First-principles data

1. Rb2K2Zn2SiGe in Amm2: AM05 formation energy -0.01 eV/atom
2. tetragonal Ba1 Fe2 Se4 (101) surface in I4/m, 12.9 Å film: DFT (r2SCAN) (remark: not the ground state; doubtful) density of states within about 0.2 eV of the Fermi level 0.696 states/eV per atom
3. AuRhO2 in P63/mmc: PBEsol+DMFT largest lasting moment of a d shell in the paramagnet 0.000 μB, largest instantaneous moment of a d shell 1.009 μB
4. monoclinic Mn3 Rb2 S4 in C2/m, Rb<sub>i</sub><sup>×</sup> center, 36-atom cell: mBEEF (remark: not the ground state) calculated widest gap near the Fermi level 1.069 eV, calculated gap between filled and empty levels 0.000 eV
5. Hf4PtSe6Te4 in P3m1, neutral Se vacancy (site 2 of 6), 45-atom cell, from the pure elements: SevenNet-0 (machine-learned potential) (remark: doubtful: it includes the strain energy of another functional's geometry) formation energy 2.85 eV
6. tetragonal N5 Nb4 in I4/m: mBEEF density of states within about 0.4 eV of the Fermi level 0.226 states/eV per atom
7. tetragonal Ca1 Fe1 Ru1 Si2 in I-4m2, V<sub>Si</sub><sup>×</sup> center, 25-atom cell, from the pure elements: DFT (PBEsol) formation energy 3.42 eV
8. CuBC4N4 in P-43m, Se substituting for N, 25% Se: DFT (PBEsol) net spin moment of the cell 1 μB, largest spin moment on one atom 0.296 μB
9. monoclinic Al1 As8 Ga4 In2 Sc1 in Pm: DFT (LDA) (remark: doubtful: the gap is so narrow that the bands may be crossed or inverted) calculated band gap 0.02 eV
10. monoclinic Cu2 O5 Y2 (010) surface in C2/m, 3.9 Å film: DFT (PBEsol) surface energy 1.20 J/m2
11. triclinic Al2 Ga1 Y8 in P-1, Y<sub>i</sub><sup>×</sup> center, 33-atom cell, from the pure elements: DFT (r2SCAN) formation energy 1.70 eV
12. monoclinic Pd1 Se3 Sn1 in P2<sub>1</sub>/m, two-dimensional crystal, 1 layer: rVV10 (remark: doubtful: the k-mesh, or the interpolation on it, may be too coarse) density of states within about 0.2 eV of the Fermi level 0.365 states/eV per atom
13. RbScGeBr6 in P312, (11-20) surface, 10.5 Å film: sX-LDA ionization energy 6.90 eV
14. cubic Ga12 Pd1 Y4 in Im-3m, N<sub>i</sub><sup>×</sup> center, 34-atom cell, from the pure elements: r2SCAN+D3(BJ)-ATM (remark: doubtful) formation energy 0.60 eV
15. tetragonal Cu4 Ni4 Pd1 (001) surface in I4/mmm, 7.1 Å film: HSEsol (remark: doubtful: it includes the strain energy of another functional's geometry) surface energy 1.38 J/m2
16. Al2 Ir1 Sc1, (001) slab, about 14 Å thick (on the ordered crystal's own axes), with Si for the outermost Al: HLE17 work function 5.43 eV
17. monoclinic Ga2 O7 Si2 in C2/m, H<sub>i</sub><sup>×</sup> center, 33-atom cell: mBJ calculated widest gap near the Fermi level 5.249 eV, calculated gap between filled and empty levels 0.000 eV
18. hexagonal Ga1 Mg2 (0001) surface in P6<sub>3</sub>/mmc, 14.4 Å film: vdW-DF2 work function 3.84 eV
19. orthorhombic O2 Pb1 (100) surface in Pnma, 4.1 Å film: DFT (r2SCAN) ionization energy 7.32 eV
20. trigonal Co2 N1 (11-20) surface in P-31m, 6.9 Å film: PET-OMat-S (machine-learned potential) surface energy 1.60 J/m2
21. rhombohedral Ag1 F2 Rb1 (10-10) surface in R-3m, 7.1 Å film: PET-OMat-S (machine-learned potential) surface energy 0.20 J/m2
22. tetragonal Ge1 Se2 in I-42d, Bi<sub>Se</sub> center, 1 in 32: hybrid DFT (HSE06) substitution energy 1.29 eV
23. α-PbO2-type SnO<sub>2</sub> in Pbcn, Lu<sub>Sn</sub> center, 1 in 8: SevenNet-l3i5 (machine-learned potential) substitution energy -3.53 eV
24. orthorhombic C1 N1 Nb2 in Cmc2<sub>1</sub>: DFT (PBEsol) calculated band gap 0.00 eV
25. monoclinic Br6 Ca2 Hg1 in C2/m, two-dimensional crystal, 2 layers: HSE06+D3(BJ) mean electron effective mass 0.54 m_e
26. tetragonal Al5 Ba1 Sc4 (110) surface in P4/mmm, 9.8 Å film: HSE03 work function 3.04 eV
27. orthorhombic Pb4 Sn1 Te5 in Immm: DFT (PBEsol) lowest optical phonon at the zone centre (negative if imaginary) 27.83 cm⁻¹
28. Ti5B2Se in I4/mcm, neutral Se-on-Ti antisite (3-fold site), 32-atom cell, from the pure elements: DFT (r2SCAN) formation energy 1.26 eV
29. Ni1 Yb1, (010) slab, about 10 Å thick, with Pt for the outermost Ni: hybrid DFT (HSE06) (remark: 4f moments left out) largest spin moment on one atom 0.001 μB
30. rhombohedral Al2 Co3 Ga2 (0001) surface in R-3m, 12.8 Å film: SOGGA work function 4.78 eV
31. Al1 Pt6 Y2, (001) slab, about 12 Å thick (on the ordered crystal's own axes), with Pd for the outermost Pt: AM05 work function 4.21 eV
32. zinc-blende BAs: DFT (LDA) calculated widest gap near the Fermi level 1.226 eV, calculated gap between filled and empty levels 1.226 eV; vs experiment: band gap = 1.82 eV (cubic (zinc blende), single crystal, 300 K, UV-visible absorption)